Computed values

compound	space group	case	theory	remark	result	experiment
LaNi2As2	P4/nmm	(100) surface, 4.2 Å film	PBEsol	-	density of states within about 0.2 eV of the Fermi energy 0.589 states/eV per atom	-
pyrite-type PtBi2	Pa-3	(001) surface, 13.4 Å film	RPBE	-	density of states within about 0.2 eV of the Fermi energy 0.397 states/eV per atom	-
ordered Sn0.125Si0.375Ge0.5	R3m, no. 160	neutral Sn vacancy (V_Sn), 32-atom supercell	GFN1-xTB (tight binding)	-	density of states within about 0.4 eV of the Fermi energy 0.285 states/eV per atom	-
ordered ZnTe0.5Se0.5	P-4m2, no. 115	-	B3PW91	-	calculated E_gap 2.06 eV	ZnTe0.5Se0.5 (alloy, F-43m): band gap = 2.3 eV
GaTe (gallium telluride)	R3m, no. 160	2D sheet, 2L	optB88-vdW	-	calculated minimum direct energy gap 1.051 eV	GaTe (P63/mmc): smallest direct gap = 1.45 eV (film, optical transmission)
Ge3 Y1(001) slab	Cmcm, no. 63	slab thickness = 3.9 Å	r2SCAN	-	calculated E_gap 0.00 eV	-
Ba1 Hf2 O6 Sr1	Cmmm, no. 65	-	r2SCAN	doubtful	hole effective mass mh* harmonically averaged over directions 1.544 m_0	-
cotunnite (lead chloride)	-	(010) facet, slab thickness = 4.5 Å	HSE06@PBE	-	EA 3.66 eV	-
Mg1 S3 Zn2	-	thin film exposing the (010) face, thickness ≈ 12 Å, indexed as {110} in the underlying cubic cell, Te substituted for the outermost S	LDA	-	EA 3.61 eV	-
SiO2	Ima2	-	HSE06@PBE	-	calculated largest gap near EF 7.463 eV; calculated energy gap between occupied and unoccupied states 7.463 eV	SiO2 (phase not stated): band gap = 9.0 eV (indirect)
B2 Fe2 Mn1 Ni1	Fmm2, no. 42	Cu at the Mn position (Cu_Mn), 1-in-6 replacement	LDA	doubtful: it includes the strain energy of another functional's geometry	ΔE_sub 0.67 eV	-
ordered GaTe0.5Se0.5	P63mc, no. 186	2D sheet, 4L	HSE06@PBE	-	calculated minimum direct energy gap 1.034 eV	GaTe0.5Se0.5 (alloy, monoclinic, C2/m): band gap = 1.8 eV (nanostructure, photoluminescence)
Hg1 Ru2 Si1	P4/mmm, no. 123	-	PBEsol	without LO-TO splitting	maximum zone-center phonon frequency (no LO-TO splitting) 338 1/cm	-
As2 Ni2 Sr1(101) slab	I4/mmm, no. 139	slab thickness = 7.7 Å	PBE	-	nearest-neighbor distance averaged over all atoms 2.472 Å; film thickness (nucleus to nucleus) 6.799 Å; closest atom–atom distance 2.302 Å	-
Ba1 S2 Te1(100) slab	P-421m, no. 113	slab thickness = 3.6 Å	HSE06@PBE	-	EA 3.08 eV	-
α-Ga2O3	R-3c	(0001) surface, 4.5 Å film	rSCAN	-	VBM depth below vacuum 6.58 eV	-
CoNiSi2	P21	neutral Si vacancy (next to 4 Co, 3 Ni and 6 Si), 32-atom cell, from the pure elements	PBE	-	E_f 0.54 eV	-
Ag1 Ta1 W3(010) slab	Cm, no. 8	slab thickness = 9.1 Å	PBE	-	density of states within about 0.2 eV of the Fermi energy 0.840 states/eV per atom	-
famatinite-type Cu3SbSe4(100) slab	-	slab thickness = 11.3 Å	PBEsol	doubtful: the cell's symmetry or starting geometry may have kept it from a lower structure	density of states within about 0.2 eV of the Fermi energy 0.489 states/eV per atom	-
NaAg3Li4Se4	P-43m	-	PBE	-	enthalpy of formation -0.77 eV/atom	-
PdTiMoS6	Cm	Sb substituting for S (site 4 of 6), 1 in 18	PBE+D3(BJ)	-	ΔE_sub 0.76 eV	-
ordered AlAs0.5Sb0.5	Cm, no. 8	-	PBEsol	-	K0 61 GPa	-
Ga6 N5 P1	P3m1, no. 156	-	r2SCAN	-	lattice parameter along the a axis 3.285 Å; c-axis lattice parameter 16.29 Å	-
Al2 As7 Ga3 In2	P1, no. 1	-	PBEsol	-	lattice parameter along the a axis 4.102 Å; b lattice parameter 7.089 Å; c-axis lattice parameter 12.31 Å	-
BaSrPd4As4	C2/m	neutral As vacancy (site 2 of 2), 30-atom cell	PBE	-	density of states within about 0.4 eV of the Fermi energy 0.475 states/eV per atom	-
ordered In0.5Ga0.5Sb	Cm, no. 8	-	MACE-MPA-0 (machine-learned potential)	-	lowest zone-center optical phonon frequency (negative if imaginary) 44.66 1/cm	-
ordered Hf0.75Zr0.25N	P4/mmm, no. 123	neutral antisite Zr on the Hf sublattice (Zr_Hf) (site 2 of 2), 32-atom host supercell, chemical potentials taken from the elemental phases	PET-OMat-S (machine-learned potential)	-	E_f -0.04 eV	-
B2 TiRu(110) slab	-	slab thickness = 10.8 Å	r2SCAN	-	specific surface energy 2.80 J/m2	-
SrPbTi2O6	P4mm	-	HSE06	-	calculated largest gap near EF 3.229 eV; calculated energy gap between occupied and unoccupied states 3.229 eV	Pb0.5Sr0.5TiO3 (alloy): optical gap = 3.55 eV (film)
In6Ga6As2PSb9	P1	-	r2SCAN+D3(BJ)	-	enthalpy of formation -0.23 eV/atom	-
SnCSi6	Pm	-	r2SCAN	-	highest Γ-point phonon frequency of the simulation cell 738.0 1/cm	-
Al4As3F3	Cm	(010) surface, 7.9 Å film	PBE	-	specific surface energy 0.46 J/m2	-